{"formula": "15R-ZnS", "sg": "R3m", "case": "under biaxial strain of -2% in the (0001) plane", "xc": "Stillinger-Weber (force field)", "volume per atom [Å³/atom]": 19.4, "lab value": "unstrained ZnS (15-layer polytype, R3m): volume = 19.85 Å³/atom (diffraction)"}
{"formula": "NaZn₂Ge₂", "sg": "I4/mmm", "case": "external pressure of 0.5 GPa", "xc": "PBE", "volume per atom [Å³/atom]": 19.5}